Calculated properties

formula	space group	system	functional	result	observed
InGa2N3	P63mc	under uniaxial strain of +3% in the [11-20] direction	GFN1-xTB (tight binding)	volume 14.5 Å³ per atom	-
Cu6Al5	C2/c	(001) biaxial strain, ε = +2%	DFT (r2SCAN)	density of states within about 0.4 eV of the Fermi level 0.318 states/eV per atom	-
Ca3SbN	Pm-3m	-	SevenNet-l3i5 (machine-learned potential)	volume 23.2 Å³ per atom	volume 22.87 Å³/atom (diffraction)
Ti2SiGe3	P3m1	on the lattice of Sn2SiGe3	DFT (r2SCAN)	mean distance to the nearest neighbour 2.555 Å; mean distance from the Ti site to its 4 nearest neighbours 2.585 Å	-
In2AlSb3	I-4m2	-	PBE0@PBE	computed band gap 1.44 eV	-
rock-salt HfN	Fm-3m	-	DFT (PBE)	elastic constant C44 120.0 GPa; Poisson's ratio (Hill average) 0.255; longitudinal speed of sound in a polycrystal 5.941 km/s; transverse speed of sound in a polycrystal 3.408 km/s; elastic Debye temperature 497.0 K	C44 150 GPa (295 K, neutron scattering), Poisson's ratio 0.25 (cubic), Debye temperature 291 K (NaCl type, 298 K, diffraction, X-ray Debye-Waller factors)
alpha-BiFeO3	-	(0001) biaxial strain, ε = +3.6%	mBJ	magnetic moment 0.00 μB per atom	BiFeO3 (perovskite): saturation moment per atom 0.01 μB (in a saturating field, 5 K, weak ferromagnetism of canted antiferromagnet, epitaxial film, SQUID magnetometry)
GaTa	Cmmm	under uniaxial strain of -3% in the [010] direction	DFT (LDA)	volume 15.7 Å³ per atom	-
ordered PbGe0.75Sn0.25	Pmm2	-	DFT (LDA)	formation energy 0.24 eV per atom	-
Sn3S2Se4	P-3m1	-	DFT (LDA)	electron effective mass 0.34 electron masses	-
ordered In0.25Ga0.5Al0.25P	Pm	-	PET-OMat-S (machine-learned potential)	volume 22.2 Å³ per atom	-
SnGeSb4Te8	-	sheet	DFT (PBE)	lattice constant a 4.308 Å; lattice constant b 7.470 Å; mean distance to the nearest neighbour 2.998 Å; height between the outermost atoms 11.34 Å	-
LaAgO2	R-3m	P = 10 GPa	r2SCAN+D3(BJ)	volume 17.6 Å³ per atom	-
Si6GeC5	P31m	under uniaxial strain of -3% in the [11-20] direction	PET-MAD-S 1.6+D3(BJ) (machine-learned potential)	volume 11.4 Å³ per atom	-
BaTiO3	Amm2	(001) biaxial strain, ε = +0.5%	DFT (PBE)	volume 13.7 Å³ per atom	unstrained BaTiO3 (Amm2): volume 12.87 Å³/atom (diffraction)
ordered LiCl0.5Br0.5	Amm2	-	AM05	computed band gap 4.21 eV	-